DFT results

ordered NiGe$_{0.5}$Si$_{0.5}$ (#4), (001) surface plane, 4.6 Å slab; PBE; vacuum work function: 4.45 eV
Li2HOI (Pnma), (001) surface, 9.7 Å film; MACE-MPA-0 (machine-learned potential); surface energy γ: 0.21 J/m²
In$_2$PBr (#31), (100) surface plane, 4.1 Å slab; HSE06@PBE; calculated band gap E$_g$: 1.37 eV
Zr2Ti2CN3 (R3m), neutral N vacancy (next to 6 Ti), 32-atom cell; r²SCAN; average outward breathing displacement of the defect's nearest neighbours: 0.088 Å; maximum atomic displacement in the host lattice: 0.098 Å
theta-tantalum mononitride (#187); optB86b-vdW; density of states N(E) averaged over approximately E$_F$ ± 0.2 eV: 0.034 states/eV per atom
BN (boron nitride), 2D sheet; HSE06; calculated band gap E$_g$: 5.63 eV
ZrNiSi$_2$ (#31), (100) surface plane, 3.8 Å slab; LDA (remark: doubtful: it includes the strain energy of another functional's geometry); surface energy γ: 1.85 J/m²
stishovite (SiO2) (P42/mnm), (110) surface, 8.9 Å film; PBE+D3(BJ); ionization potential (IP): 7.86 eV; vs experiment: SiO2 (amorphous): ionisation energy 9.4 eV
orthorhombic nickel monosilicide (#62), (001) surface plane, 11.1 Å slab; PBEsol; vacuum work function: 4.50 eV; vs experiment: NiSi (Pnma): work function 4.84 eV (approximate value)
ferroelectric LN (#161); r²SCAN (remark: doubtful: it includes the strain energy of another functional's geometry); ΔH$_f$: -2.79 eV atom⁻¹; vs experiment: formation enthalpy -1342 kJ/mol, or -2.782 eV/atom (rhombohedral, powder, 298 K, oxide melt solution calorimetry with thermochemical cycle)
SrCeO$_3$ (strontium cerate) (#156), substitutional barium impurity at the strontium site, 1 in every 6 substituted; PBE; unit-cell parameter a: 3.877 Å; unit-cell edge length c: 6.135 Å; mean dopant–neighbour distance over the 7 closest atoms: 2.761 Å; relative variation of the volume per atom: 1.906 %
HgCd$_2$STe$_2$ (#156), substitutional bismuth impurity at the tellurium site (next to 1 Cd and 3 Hg), 1 in every 8 substituted; HSEsol; calculated electronic gap between occupied and empty levels: 0.000 eV
rock-salt ScN (Fm-3m), (110) surface, 11.1 Å film; PBE+D2; density of states N(E) averaged over approximately E$_F$ ± 0.2 eV: 0.056 states/eV per atom
TiMoSi$_2$ (#31), (100) surface plane, 5.9 Å slab; PBE; vacuum work function: 4.43 eV
rutile GeO2 (P42/mnm), (001) surface, 7.3 Å film; PBE; calculated band gap E$_g$: 0.42 eV; vs experiment: bulk GeO2 (rutile, P42/mnm): band gap 4.68 eV (10 K, optical absorption)
CuTaS$_3$ (#62), (001) surface plane, 11.7 Å slab; SevenNet-0 (machine-learned potential); surface energy γ: 0.17 J/m²
NbN (I41md), (110) surface, 6.1 Å film; BLYP; ionization potential (IP): 2.29 eV
MgNi2P (Pnma), (100) surface, 9.6 Å film; PBE; vacuum work function: 3.53 eV
Ti$_2$WAl$_9$ (#123), substitutional silicon impurity at the aluminum site (site 3 of 4), 1 in every 18 substituted; PET-MAD-S 1.6 (machine-learned potential); ΔE$_{sub}$: 0.38 eV
ordered Hf$_{0.25}$Ti$_{0.25}$Zr$_{0.5}$O$_2$ (#121), neutral oxygen monovacancy (4-fold site), 24-atom simulation cell, with respect to the elemental phases; SevenNet-l3i5 (machine-learned potential); E$_f$: 5.54 eV
CaAl2Si2 (P-3m1), Ga substituting for Si, 16.7% Ga; PBE; density of states N(E) averaged over approximately E$_F$ ± 0.4 eV: 0.221 states/eV per atom
ordered Mg$_{0.5}$Hg$_{0.5}$Se (#115), substitutional antimony impurity at the selenium site, 1 in every 16 substituted; PBE; unit-cell parameter a: 4.375 Å; unit-cell edge length c: 6.095 Å; mean dopant–neighbour distance over the 4 closest atoms: 2.770 Å; relative variation of the volume per atom: 1.430 %
Mg$_4$Ge$_4$SN$_7$ (#1), long dopant–dopant distance; PBEsol; E$_{int}$ of the pair (< 0 for attraction): -0.377 eV
W2Ge3 (I4/mmm), neutral W vacancy, 25-atom cell, Ge-rich; PW91 (remark: doubtful: it includes the strain energy of another functional's geometry); E$_f$: 1.15 eV